VPt3Zn2 in P4/mmm (+1.6% biaxial strain in the (001) plane) was studied in PBEsol, where its average DOS within approximately ±0.2 eV of the Fermi level equals 0.534 states/eV per atom, its strain-induced change in total energy equals 6.111 meV per atom and its average in-plane normal stress (+ tensile, − compressive) equals 4.298 GPa.
Within HSE06, Ga₂AlB₂As₅ in No. 1 is found to have a computed Eg of 1.18 eV.
Ga4PAsSb2 in Cm was studied in PBEsol, where its formation energy from the elements equals -0.18 eV atom⁻¹.
Within HSE06, Ti₂Ag in No. 63 is found to have an average DOS within approximately ±0.4 eV of the Fermi level of 0.653 states/eV per atom, a spin polarization P close to the Fermi level of -7.13 % and a maximum spin magnetic moment on a single atom of 0.907 Bohr magnetons.
InSiS₃ in No. 162 (under uniaxial strain of +2% in the [11̄00] direction) was studied in HSE06+D3, where its atomic volume equals 22.5 Å3/atom.
Within r2SCAN, CaCdCu₄O₆ in No. 11 is found to have a VRH Poisson's ratio of 0.316, an aggregate compressional wave velocity VP of 4.692 km s⁻¹, a S-wave velocity of the polycrystalline material of 2.432 km s⁻¹ and a Debye temperature (elastic) of 354.0 K.
Within PBEsol, Au₃SiTe₄ in No. 121 (remark: doubtful) is found to have a formation energy from the elements of 0.00 eV atom⁻¹.
Experimentally, unstrained Mg2Ge (Fm-3m) has a refractive index of 3.9 (at 550 nm, approximate value). antifluorite Mg2Ge in Fm-3m (+1% uniaxial strain along [001]) was studied in MN12-SX, where its strong-absorption edge at α = 10 × 10⁴ cm⁻¹ equals 1.719 eV, its 589 nm reflectivity equals 52.15 %, its refractive index at 589 nm equals 5.813, its imaginary refractive index (589 nm) equals 1.474, its refractive index at 193 nm equals 0.463 and its imaginary refractive index (193 nm) equals 1.971.
Within HSE06+BSE, C₆H₁₁NO₅ in No. 1 (under 2 GPa) is found to have a binding energy of the lowest Q = 0 exciton of 2.916 eV, a lowest dipole-allowed exciton energy of 4.899 eV and a BSE refractive index at 589 nm of 1.688.
HfTe in P4/nmm (+3.6% biaxial strain in the (001) plane) was studied in HISS, where its computed Eg equals 0.00 eV.
MgZn₃SeSTe₂ in No. 8 was studied in HSE06, where its computed direct gap Eg,dir equals 2.285 eV.
SnGe₄S₂Te₃ in No. 107 was studied in PBEsol, where its atomic volume equals 24.9 Å3/atom.
Within MS0, Li₃AcAs₂ in No. 164 is found to have an electron effective mass of 0.31 m_0.
As measured, CoTiO3 (R-3) has an ordered moment of 3.08 μB (for Co, at 1.5 K, by neutron diffraction, on a powder). Within HSE06, ilmenite cobalt(II) titanate (remark: not the ground state) is found to have a computed direct gap Eg,dir of 3.511 eV and a maximum spin magnetic moment on a single atom of 2.684 Bohr magnetons.
Within LDA, cubic perovskite AgNiF3 in Pm-3m (remark: doubtful: the run may have ended in a false, metastable or unconverged electronic or spin state) is found to have a maximum spin magnetic moment on a single atom of 0.000 Bohr magnetons.
Within r2SCAN+rVV10, SnGe3Se3Te in Pm (+1.2% biaxial strain in the (001) plane) is found to have a longest Sn bond length in the first coordination shell of 2.911 Å and an εzz (z normal to the (001) plane) of -0.657 %.